DFT results

Compound, Symmetry, System, Functional, Remark, Volume [Å³ per atom], measured
LiAsF₆, "R3̄, #148", -, PBEsol, doubtful, 12.3, -
Sn₂Si₄C₃Ge₃, "Cm, #8", ε_biax = -1.2% in the (010) plane, PBEsol, -, 16.7, -
VNbO₄, "Pc, #7", ε_biax = +1.6% in the (001) plane, PBEsol, -, 11.0, -
ordered In₀.₄Al₀.₆N, "R3̄m, #166", -, r2SCAN, -, 10.0, -
Fe₂PdMn, "P3m1, #156", -, PBEsol, not the ground state; doubtful, 11.4, -
ordered SnZnSe₁.₅Te₀.₅, "P4/mmm, #123", -, PET-OMAD-S (machine-learned potential), -, 23.5, -
LuInO3, I4/mcm, -, MACE-MPA-0 (machine-learned potential), -, 13.3, -
CuSbSe₂, "R3m, #160", -, r2SCAN, -, 25.8, -
HfNbO₄, "R3̄m, #166", -, r2SCAN, -, 10.5, -
ordered Hg₀.₅Zn₀.₅Se, "P3m1, #156", +1.2% axial strain in the [11̄00] direction, PBEsol, -, 25.6, -
HfNaTeSe, R3m, at 8 GPa, PBEsol, -, 21.3, -
LaZn2, P6/mmm, -, PBE+D3, -, 22.1, LaZn2 (Imma): volume 23.00 Å³/atom (diffraction)
Se, "Pm3̄m, #221", -, PBE+D3(BJ), -, 21.7, "Se (P21/c): volume 28.47 Å³/atom (173 K, diffraction)"
Hf3Si3N8, R-3m, -, PET-OMAD-S (machine-learned potential), -, 10.7, -
InGa₃Al₂N₆, "P3m1, #156", -, PBEsol, -, 11.7, -
cinnabar (HgS), P3221, -, PBE+D3(BJ), -, 23.9, volume 23.55 Å³/atom (diffraction)